DFT results

crystal & symmetry & case & functional & remark & result & measured \\
\hline
NbW3Se7Te & P3m1 & -1.5% uniaxial strain along [1-100] & HSE06+D3(BJ) & - & theoretical band gap 0.0 eV & - \\
cubic perovskite strontium ferrate(IV) & No. 221 & biaxial ε∥ = -1%, (001) plane & HSE06 & - & theoretical band gap 0.0 eV & SrFeO3 (Pm-3m): band gap 0.0 eV (film, ellipsometry) \\
Mn3Fe2Co2 & Cm & - & PBEsol+DMFT & - & largest lasting magnetic moment of any d shell in the paramagnetic regime 1.734 μ_B; maximum short-time (τ = 0) d-shell moment 2.503 μ_B & - \\
tetragonal calcium scandium copper germanide Ca₂ScCu₄Ge₃ & No. 115 & - & MACE-MPA-0 (machine-learned potential) & without LO-TO splitting & highest optical phonon frequency at Γ 233 cm-1 & - \\
monoclinic intermetallic Cr₃PtAu₄ & No. 10 & -1.2% [100] uniaxial strain & PBEsol & - & longest Pt–neighbour distance in the first coordination sphere 2.836 Å; average transverse strain 0.487 % & - \\
monoclinic intermetallic CoPt₂Ni₈ & No. 12 & biaxial ε∥ = +0.5%, (010) plane & PET-OMat-S (machine-learned potential) & - & E_strain 0.429 meV per atom; avg. in-plane stress (+ = tension) 1.145 GPa & - \\
trigonal intermetallic Ni₂Pd₄Co₃In₃ & No. 156 & - & PET-OMat-S (machine-learned potential) & - & mean atomic volume 15 Å³/atom & - \\
tetragonal intermetallic LuPd₅Al₂ & No. 139 & fixed NpPd₅Al₂ cell & r²SCAN & - & average DOS within approximately ±0.2 eV of the Fermi level 0.271 states/eV per atom & - \\
monoclinic tantalum niobium sulfide TaNbS₅ & No. 6 & - & r²SCAN & - & mean atomic volume 25 Å³/atom & - \\
triclinic C₁₆H₁₆N₂Se₄ & No. 2 & fixed C₁₆H₁₆N₂S₄ cell & HSE06+D3(BJ) & - & theoretical band gap 2.1 eV & - \\
rhombohedral MgB₂GeO₆ & No. 148 & - & PBEsol & - & heat of formation -2.4 eV atom⁻¹ & - \\
tetragonal intermetallic BaZnPb₂ & No. 139 & - & r²SCAN & - & mean atomic volume 30 Å³/atom & - \\
orthorhombic intermetallic TiCu₃Al₈ & No. 21 & P = 12 GPa & revTPSS & - & average DOS within approximately ±0.4 eV of the Fermi level 0.374 states/eV per atom & - \\
In4GaP3As2 & Imm2 & +2% biaxial strain in the (001) plane & HSE06 & - & theoretical band gap 0.9 eV & - \\
trigonal intermetallic Cu₅Co₇ & No. 156 & - & PBEsol & - & theoretical band gap 0.0 eV & - \\
hexagonal magnesium gold phosphide MgAuP & No. 194 & P = 8 GPa & HSE06 & - & average DOS within approximately ±0.2 eV of the Fermi level 0.061 states/eV per atom & - \\